Ti$_{4}$MoRu$_{3}$ (P4/mmm) by WC => theoretical band gap 0.00 eV
Cu$_{2}$HgIn$_{2}$Se$_{5}$ (Cm) by PBEsol+D3(BJ) => theoretical band gap 0.00 eV
AsF$_{4}$ (P1) by HSE06+D3(BJ) => theoretical band gap 6.47 eV
La$_{3}$Pd$_{4}$Ag$_{4}$ (Immm) by r²SCAN => theoretical band gap 0.00 eV
Pb$_{2}$CdBeTe$_{4}$ (P3m1) by MVS => theoretical band gap 0.84 eV
C$_{34}$H$_{24}$S$_{2}$ (C2/c) by HSE06+D3(BJ) => theoretical band gap 1.37 eV
C$_{10}$H$_{12}$N$_{2}$ (P2$_{1}$/c), under 1 GPa pressure by r2SCAN+rVV10 => theoretical band gap 4.10 eV
CaPbSn2Te4 (Imma), Imma order with 46% unlike pairs by GGA-PBEsol => theoretical band gap 0.44 eV
NaLiSc$_{2}$S$_{4}$ (P3m1), (0001) in-plane biaxial strain of -4.5% by r²SCAN => theoretical band gap 1.39 eV
InSb$_{3}$S$_{3}$Te$_{3}$ (Pm) by HSE06+D3(BJ) => theoretical band gap 0.49 eV
C10HgMn2O10 (P-1), +3% biaxial strain in the (010) plane by RS-DDH => theoretical band gap 5.02 eV
TaMoSi2C4 (P3m1), P3m1 order with 10% unlike pairs by N12-SX => theoretical band gap 0.00 eV
NpH$_{3}$ (neptunium trihydride) (P$\bar{3}$m1), (0001) biaxial strain, ε$_{∥}$ = +3.6%, ε$_{⊥}$ = 0 by r²SCAN => theoretical band gap 0.00 eV
Sc$_{3}$SbIn$_{2}$F$_{14}$ (Imm2) by N12-SX => theoretical band gap 5.16 eV
In$_{2}$Hf$_{2}$O$_{7}$ (C2/m) by HSE => theoretical band gap 4.27 eV
C$_{4}$H$_{10}$N$_{2}$S$_{4}$ (P2$_{1}$/c) by r2SCAN+D4 => theoretical band gap 0.60 eV
MgPb$_{4}$S$_{5}$ (R$\bar{3}$m) by HSE => theoretical band gap 0.77 eV
Au$_{2}$Cu$_{3}$ (R$\bar{3}$m) by SOGGA11 => theoretical band gap 0.00 eV
GaBNP (Cmm2) by r2SCAN+D3(BJ) => theoretical band gap 0.85 eV
Ti$_{4}$CoCu$_{3}$ (I4mm), (001) biaxial strain, ε$_{∥}$ = +1.6%, ε$_{⊥}$ = 0 by HSE => theoretical band gap 0.00 eV
Fe$_{7}$Mn (Pmmm) by DFT-LDA => theoretical band gap 0.00 eV
β-lithium orthotantalate by TASK => theoretical band gap 5.85 eV [experiment: smallest direct gap 4.85 eV (diffuse reflectance)]
Rb$_{2}$LiGaF$_{6}$ (Fm$\bar{3}$m), lattice fixed to that of K$_{2}$LiGaF$_{6}$ by DFT-LDA => theoretical band gap 7.01 eV
CsTlTcFCl5 (P42mc) by HISS (remark: doubtful: the run may have ended in a false, metastable or unconverged electronic or spin state) => theoretical band gap 0.00 eV